Simulation summary

Calculations on orthorhombic Ga2Ge2ScZr (#38) with GGA-PBEsol yield a volume of 17.4 Å³ per atom. Calculations on monoclinic N4Ti3Zr3 (#8) with GGA-PBEsol yield a volume of 12.7 Å³ per atom. Calculations on orthorhombic GeSn (#25) with PET-MAD-S 1.6 (machine-learned potential) yield a volume of 29.1 Å³ per atom. Calculations on cubic C7Ge (#215) with PET-OMat-S (machine-learned potential) yield a volume of 7.2 Å³ per atom. Calculations on InGaS2 (R3m) with PBE+D3(BJ) yield a volume of 23.7 Å³ per atom. Calculations on monoclinic Cl8HfZr (#3) with PBE+D3(BJ) yield a volume of 27.4 Å³ per atom. With rigid-ion Morse (force field), we obtain for tetragonal CaO6SrTi2 (#123) a volume of 11.7 Å³ per atom. When GaN (P63mc) is measured, the volume is 11.52 Å³/atom (diffraction). Calculations on rock salt gallium(III) nitride with WC yield a volume of 9.6 Å³ per atom. Calculations on orthorhombic HfSi2Ti (#26) with GGA-PBE yield a volume of 16.1 Å³ per atom. With GGA-PBE, we obtain for Ga2NAs (P3m1) a volume of 17.4 Å³ per atom. Calculations on monoclinic Cd3MgO4 (#6) with WC yield a volume of 15.2 Å³ per atom. Calculations on tetragonal IrNa4O4 (#87) with MACE-MPA-0+D3(BJ) (machine-learned potential) yield a volume of 13.2 Å³ per atom. Experimentally, CaIn2P2 (P63/mmc) has a volume of 24.39 Å³/atom (90 K, diffraction). Calculations on hexagonal CaIn2P2 (#194) with GGA-PBEsol yield a volume of 24.1 Å³ per atom. Calculations on tetragonal AlGaP2 (#115) with r²SCAN yield a volume of 20.6 Å³ per atom. With GGA-PBEsol, we obtain for CdZnO2 (P3m1) a volume of 13.9 Å³ per atom. Calculations on hexagonal CuNi3Sn2 (#187) with SevenNet-0 (machine-learned potential) yield a volume of 14.5 Å³ per atom. With GGA-PBEsol, we obtain for rhombohedral AlGeInO6Sn (#146) a volume of 11.6 Å³ per atom. Calculations on orthorhombic titanium orthosilicate (#65) with LDA yield a volume of 8.9 Å³ per atom. With PET-MAD-S 1.6 (machine-learned potential), we obtain for rhombohedral C2NbSi (#160) a volume of 12.2 Å³ per atom. Calculations on CsCuZrN2 (P-4m2) with MACE-MPA-0 (machine-learned potential) yield a volume of 20.4 Å³ per atom. Calculations on monoclinic HfN4Ti3 (#12) with r²SCAN yield a volume of 10.1 Å³ per atom. In experiments on NiTa2 (I4/mcm), the volume is 15.55 Å³/atom (diffraction). Calculations on CuAl2-type NiTa2 with EAM (force field) yield a volume of 15.4 Å³ per atom. Calculations on rhombohedral HfN8PbSi4 (#160) with GGA-PBEsol yield a volume of 10.5 Å³ per atom. With rigid-ion Morse (force field), we obtain for tetragonal O6Sr2TiZr (#87) a volume of 13.1 Å³ per atom.